Computed values

rock salt SrO, r2SCAN-optimized structure | DD-r2SCANH with spin-orbit coupling | theoretical direct band gap 6.19 eV; vs measured: smallest direct gap = 5.79 eV (NaCl type, single crystal, 2 K, direct gap at X point)
Ag2VI3O11 (space group Pbca, #61) | r2SCAN0 | theoretical direct band gap 3.53 eV
Cs2ZnSn3Se8 (space group P212121, #19) | MS2 | theoretical bandgap 1.6 eV; vs measured: band gap = 2.12 eV (orthorhombic)
Tl6SI4 (space group P4/mnc, #128), geometry optimized at the r²SCAN+rVV10 level | r2SCANh | theoretical direct band gap 2.22 eV; vs measured: band gap = 2.04 eV
B1 SrS | r2SCAN+rVV10 | crystal cohesive energy 5.00 eV atom⁻¹; vs measured: cohesive energy = 910 kJ/mol (heats of formation)
Ti3O5(OH)2 (space group C2/m, #12) | HSE06 hybrid DFT | lattice parameter a 16.288 Å | unit-cell edge length b 3.726 Å | unit cell dimension c 9.405 Å | angle β between lattice vectors a and c 99.63 degrees
CoSb3 (space group Im-3, #204) | r2SCAN0 | ΔEf -0.1 eV atom⁻¹; vs measured: formation enthalpy = -15 kcal/mol, or -0.163 eV/atom (298 K)
scheelite LiGdF4 | vdW-DF-cx | ΔEf -3.8 eV atom⁻¹
orthorhombic NiSi (space group Pnma, #62) | HSE06+D3 | elastic constant C33 270 GPa | elastic constant C44 145 GPa | elastic constant C66 163 GPa
TiFe (space group Pm-3m) | vdW-DF3-opt2 | elastic constant C33 405 GPa | elastic constant C44 75.8 GPa | elastic constant C66 75.8 GPa; vs measured: C44 = 74.9 GPa (B2 (CsCl type), ultrasonic resonance and velocity)
La3LuSe6 (space group Pnnm) | HSE06+D3 | cell volume per atom 26 Å³ per atom; vs measured: volume = 26.68 Å³/atom (193 K, diffraction)
anglesite (PbSO4) | HSE06, corrected for spin-orbit coupling | theoretical direct band gap 5.22 eV
B2 HfCo | revPBE+D3 | lattice parameter a 3.129 Å; vs measured: a = 3.164 Å (CsCl type)
altaite (PbTe) | B3LYP | elastic constant C33 91.7 GPa | elastic constant C44 15.5 GPa | elastic constant C66 15.5 GPa; vs measured: C44 = 13.22 GPa (single crystal, 300 K)
MnGa4 (space group Im-3m) | optB86b-vdW | ΔEf -0.2 eV atom⁻¹
bismuthinite (Bi2S3), geometry optimized at the r²SCAN+rVV10 level | r2SCAN0 | theoretical bandgap 2.8 eV; vs measured: band gap = 1.3 eV (orthorhombic)
tetragonal BaC2 (space group I4/mmm) | DFT (PBE) | ΔEf 0.1 eV atom⁻¹; vs measured: formation enthalpy = -18 kcal/mol (298 K)
NaCl-type CaSe | r2SCAN+D3 | elastic constant C33 125 GPa | elastic constant C44 30.0 GPa | elastic constant C66 30.0 GPa
dimorphite (As4S3) (space group Pnma) | rev-vdW-DF2 | ΔEf -0.1 eV atom⁻¹
InPS4 (space group I-4, #82) | r2SCANh | ΔEf -0.5 eV atom⁻¹
RbInS2 (space group C2/c) | DFT (PBEsol) | cell volume per atom 29 Å³ per atom; vs measured: volume = 29.33 Å³/atom (diffraction)
BaZnOS (space group Cmcm, #63), r2SCAN-optimized structure | HISS | theoretical bandgap 3.9 eV; vs measured: band gap = 3.9 eV (powder, diffuse reflectance)
B2 TmCd | DFT-LDA | lattice parameter a 3.580 Å; vs measured: a = 3.663 Å (CsCl type, 298 K)
K2Hg(CN)4 (space group Fd-3m) | PBE0 | cell volume per atom 25 Å³ per atom; vs measured: volume = 23.61 Å³/atom (diffraction)